{"formula": "GaB2N2P", "sg": "Amm2", "xc": "rVV10", "volume [Å³ per atom]": 13.5}
{"formula": "Sb3Al3N2As4", "sg": "P3m1, No. 156", "xc": "DFT-PBEsol", "volume [Å³ per atom]": 22.3}
{"formula": "Sn4SiGe5", "sg": "Imm2, No. 44", "xc": "GFN1-xTB (tight binding)", "volume [Å³ per atom]": 27.2}
{"formula": "MgZrSb2", "sg": "R-3m, No. 166", "xc": "DFT (LDA)", "volume [Å³ per atom]": 24.5}
{"formula": "GdFe2CoGe2", "sg": "P6/mmm, No. 191", "xc": "PBE+U", "volume [Å³ per atom]": 15.2}
{"formula": "Ti3VSi4", "sg": "Pmmm, No. 47", "xc": "DFT-PBEsol", "volume [Å³ per atom]": 13.8}
{"formula": "TiTaHfCo9", "sg": "P4mm, No. 99", "xc": "SevenNet-0 (machine-learned potential)", "volume [Å³ per atom]": 12.2}
{"formula": "rock-salt LaAs", "sg": "Fm-3m", "case": "+3% biaxial strain in the (001) plane", "xc": "DFT-PBE", "volume [Å³ per atom]": 31.2, "measured": "unstrained LaAs (Fm-3m): volume 28.72 Å³/atom (diffraction)"}